Sr-Pt-Al compound SrPt$_{3}$Al$_{2}$ (space group P6/mmm), (10$\bar{1}$1) surface plane by r2SCAN → specific surface energy 1.5 J/m²
2H-copper(I) aluminate, (10$\bar{1}$0) surface plane by PBEsol → specific surface energy 1.1 J/m²
Li-Ir-Sn compound LiIrSn$_{2}$ (space group Cmcm) by r2SCAN → density 9.02 g/cm3, energy relative to competing phases 38 meV per atom, cohesive energy of the solid 4.15 eV atom⁻¹, density of states at the Fermi energy 0.35 per eV per atom
Ga$_{15}$IrSi$_{8}$Te$_{8}$ (space group C2) by r2SCAN+rVV10 → density 5.12 g/cm3, energy relative to competing phases 123 meV per atom, cohesive energy of the solid 3.63 eV atom⁻¹, density of states at the Fermi energy 0.11 per eV per atom
SrInP (strontium indium phosphide) (space group Pnma) by r2SCAN+rVV10 → density 4.72 g/cm3, energy relative to competing phases 164 meV per atom, cohesive energy of the solid 3.48 eV atom⁻¹
C$_{3}$Hf$_{4}$O (space group Cmmm) by r2SCAN+rVV10 → shear modulus G 183 GPa, elastic modulus 439 GPa
Zr-Ir-Cu compound Zr$_{4}$IrCu (space group I422) by r2SCAN → enthalpy of formation -0.4 eV atom⁻¹
Sb2Te2S (space group R-3m) by r2SCAN+rVV10 → density 5.88 g/cm3, energy relative to competing phases 2 meV per atom, cohesive energy of the solid 2.92 eV atom⁻¹
Ti-Cu compound Ti$_{3}$Cu$_{4}$ (space group I4/mmm) by r2SCAN → volume 14 Å3/atom [observed: volume 13.86 Å³/atom (diffraction)]
γ-tellurium(IV) oxide by r2SCAN → shear modulus G 29 GPa, elastic modulus 65 GPa [observed: TeO2 (P41212): Young's modulus 45 GPa; TeO2 (tetragonal, P41212): shear modulus 18.99 GPa (298 K, Hill average from single-crystal constants, ultrasonic pulse)]
magnesium orthovanadate (Mg$_{3}$V$_{2}$O$_{8}$) (space group Cmce) by DD-r2SCANH → E$_{g}$^dir − E$_{g}$ (DD-r2SCANH) 0.02 eV
SiAs4Se8 (space group P1), start: r²SCAN by G0W0 from r2SCAN → minimum direct G0W0 band gap (r2SCAN starting point) 1.72 eV, direct QP gap minus fundamental QP gap (G_0W_0 from r2SCAN) 0.22 eV